Calculations on ZnCd2Se3 (P3m1) (-3% uniaxial strain along [0001]) with DFT (LDA) yield an atomic volume of 25.3 A^3/atom. Calculations on ScInZr2B4 (Cmmm) with rMS-RPBEl yield an atomic volume of 14.9 A^3/atom. Calculations on Ta2V2GeSi (P4mm) with AM05 yield an atomic volume of 14.6 A^3/atom. With hybrid DFT (HSE06), we obtain for ZrTa3C4 (Cmmm) an atomic volume of 11.4 A^3/atom. As measured, Cu2Se (F-43m) has a volume of 16.60 Å³/atom (diffraction). Calculations on Cu2Se (copper(I) selenide) (Pn-3m) with r2SCAN0 yield an atomic volume of 23.5 A^3/atom. Calculations on BaSrCaMoO6 (F-43m) with DFT (r2SCAN) yield an atomic volume of 14.4 A^3/atom. Calculations on MgZn3S4 (C2/m) with hybrid DFT (HSE06) yield an atomic volume of 16.7 A^3/atom. With DFT (r2SCAN), we obtain for CsNaZn2P2 (P-3m1) an atomic volume of 23.9 A^3/atom.